crystal & space group & system & method & remark & result & lab value \\
\hline
trigonal AuCu$_2$ & P-3m1 & ε_[0001] = -3%, uniaxial & rev-vdW-DF2 & - & DOS near E$_F$ (about ±0.2 eV) 0.288 states/eV per atom; ⟨v$_F$⟩ 10.61 10⁵ m/s & - \\
tetragonal Cs$_2$PbZnBr$_6$ & I4/m & - & PET-OMat-S+D3(BJ) (machine-learned potential) & without LO-TO splitting & maximum zone-center phonon frequency (no LO-TO splitting) 171 1/cm & - \\
tetragonal GeBiSbTe4 & I-4m2 & - & LDA & - & atomic volume 31.2 A^3/atom & - \\
In4ScYAs5N & P3m1 & - & PBEsol & - & crystal density 5.123 g cm⁻³; average nearest-neighbor distance 2.521 Å; a-axis lattice constant 4.237 Å; cell parameter along the c axis 20.47 Å; average Y-site bond length (first coordination sphere) 2.161 Å & - \\
face-centered cubic elemental ruthenium & - & - & r2SCAN & - & atomic volume 13.6 A^3/atom & Ru (P63/mmc): volume 13.55 Å³/atom (diffraction) \\
CrZr3N4 & R-3m & - & PBE & - & near-E$_F$ spin polarization -20.37 %; maximum spin magnetic moment on a single atom 2.136 μ_B & - \\
tetragonal magnesium dihydride & - & - & WC & - & computed E$_{gap}$ 3.57 eV & - \\
monoclinic Ge$_2$Sb$_2$S$_2$Te$_3$ & Cm & - & r2SCAN & - & m$_e$* 0.13 m0 & - \\
monoclinic LuSc$_5$Ta$_2$O$_{14}$ & C2 & +3.6% (001) biaxial strain & PBEsol & - & atomic volume 12.2 A^3/atom & - \\
gallium monotelluride (GaTe) & - & freestanding sheet & PBE & - & mean in-plane stiffness (2D Young's modulus) 54.14 N/m & - \\
orthorhombic SrMnB$_3$O$_7$ & Cmme & - & r2SCAN & - & maximum spin magnetic moment on a single atom 3.750 μ_B & - \\
rhombohedral BiSb$_3$Si$_4$O$_{14}$ & R-3m & - & PBE & - & m$_e$* 0.39 m0 & - \\
NaLiSiH6 & F-43m & +1% uniaxial strain along [111], other dimensions held & GW (G0W0 from PBE) & - & computed E$_{gap}$ 3.81 eV & - \\
B2 MgAg & Pm-3m & - & MACE-MPA-0 (machine-learned potential) & - & K$_0$ 58 GPa & bulk modulus 66.2 GPa (single crystal, 250 K, adiabatic) \\
In3PAs2 & Imm2 & - & PBEsol & - & lowest Γ-point phonon frequency excluding acoustic modes (imaginary reported as negative) 53.43 1/cm & - \\
AlBP$_2$ & - & freestanding sheet & PBEsol & - & lowest Γ-point phonon frequency excluding acoustic modes (imaginary reported as negative) -66.52 1/cm & - \\
MnGe & P213 & on the lattice of RuGe & r2SCAN & - & net magnetization 1.28 μB/atom & unstrained MnGe (B20, P213): saturation moment per atom 0.95 μB (in a saturating field, 5 K, approximate; field-induced technical saturation above about 13 T, helimagnet, magnetization curves) \\
Ga4AlAs5 & Imm2 & +2.25% uniaxial strain along [010] & PBEsol & - & atomic volume 23.3 A^3/atom & - \\
ZrSSe & P3m1 & on the lattice of SnSSe & HSE06@PBE & - & computed minimum vertical band gap 2.269 eV & - \\
orthorhombic BaPbHf$_2$O$_6$ & Pmm2 & - & SCAN & - & atomic volume 14.2 A^3/atom & - \\
Mo$_4$Se$_7$S & - & freestanding sheet, biaxially strained in plane by +1% & PBEsol & - & hole effective mass (harmonic mean over directions) 0.609 m0; E$_{strain}$ 2.323 meV atom⁻¹; mean normal membrane stress (tension positive) 1.362 N/m & - \\
InAlSe3 & C2/m & +1.5% uniaxial strain along [100] & PBEsol & - & atomic volume 24.1 A^3/atom & - \\
monoclinic Ga$_2$AlInS$_6$ & Cm & - & SevenNet-l3i5 (machine-learned potential) & - & E$_{form}$ -0.68 eV/atom & - \\
W6AlSiC4 & P-6m2 & - & PBE & - & computed E$_{gap}$ 0.00 eV & - \\